First-principles data

[HSE06 hybrid DFT] orthorhombic MgGeN2 (Pna21): calculated energy band gap = 4.15 eV [expt.: MgGeN2 (Pna21): band gap 4.28 eV (film, optical transmittance)]
[r²SCAN+rVV10 with HSE06 band edges] trigonal GeO₂(011̄1)/trigonal GaPO₄(101̄2), lattice match 3: valence band offset ΔEv (positive if lower in GaPO₄) = -0.135 eV, conduction band offset ΔEc (positive if lower in GaPO₄) = -1.42 eV
[r²SCAN+rVV10 with HSE06 band edges] hexagonal NbN(101̄0)/cubic Na₂Te(111) contact, lattice match 2 (remark: this method failed a lab check: a barrier's change between two metals on one substrate): n-SBH = 2.47 eV, p-SBH = 0.253 eV
[r2SCAN meta-GGA] HfTa₅C₄ (C2/m): volume per atom = 13.1 Å^3/atom
[r²SCAN+rVV10] bilayer VC4O4F(H2O)2 (remark: this method failed a lab check: normal stiffness): normal stiffness = 115 GPa/nm
[HSE06 + spin-orbit coupling] InP/ZnₓMg₁₋ₓSe (x = 0.1875) heterojunction, pseudomorphic on InP(110) (remark: this method failed a lab check: barrier for electrons): conduction band offset ΔEc (positive if lower in InP) = 0.627 eV
[r²SCAN+rVV10] cubic SrO(100) with a cubic TmMg(100) overlayer (remark: this method failed a lab check: work of separation): W_sep = 1.79 J/m²
[r²SCAN+rVV10 with HSE06 band edges] orthorhombic Bi₂MoO₆(100)/hexagonal MoSe₂(0001): valence band offset ΔEv (positive if lower in MoSe₂) = -1.65 eV, conduction band offset ΔEc (positive if lower in MoSe₂) = -0.00981 eV
[r²SCAN+rVV10 with HSE06 band edges] Fm-3m BaF2(110) on F-43m InAs(110): valence band offset ΔEv (positive if lower in InAs) = -5.23 eV, conduction band offset ΔEc (positive if lower in InAs) = 3.31 eV
[r2SCAN meta-GGA] mu-Ta₆Ni₇: volume per atom = 13.6 Å^3/atom
[r2SCAN meta-GGA] a-Al₂O₃/PbPt interface (remark: a learned potential made the glass): work function of the separated electrode = 3.84 eV, unrelaxed W_sep = 0.261 J/m²
[r2SCAN meta-GGA] Zr₁₂O₁₃ (C2): volume per atom = 12.6 Å^3/atom
[HSE06 + spin-orbit coupling] In₀.₀₆₂₅Al₀.₄₃₇₅Ga₀.₅N/AlN heterojunction, pseudomorphic on AlN(101̄0): conduction band offset ΔEc (positive if lower in In₀.₀₆₂₅Al₀.₄₃₇₅Ga₀.₅N) = 1.01 eV, calculated band gap of In₀.₀₆₂₅Al₀.₄₃₇₅Ga₀.₅N = 4.04 eV, calculated band gap of AlN = 5.64 eV
[r²SCAN+rVV10] tetragonal CuBSe₂(101) with a cubic SrF₂(110) overlayer: W_sep = 0.512 J/m², minimum interfacial distance = 1.40 Å, interfacial dipole = -1.81 eV
[r²SCAN+rVV10 with HSE06 band edges] TaN(112̄0) (P6̄2m)/cubic AlSb(100) contact (remark: this method failed a lab check: a barrier's change between two metals on one substrate): n-SBH = 0.841 eV, p-SBH = 0.713 eV
[r²SCAN+rVV10 with HSE06 band edges] cubic LiF(100)/tetragonal Pb₂ZrTiO₆(110) [perovskite (100)]: valence band offset ΔEv (positive if lower in Pb₂ZrTiO₆) = -3.67 eV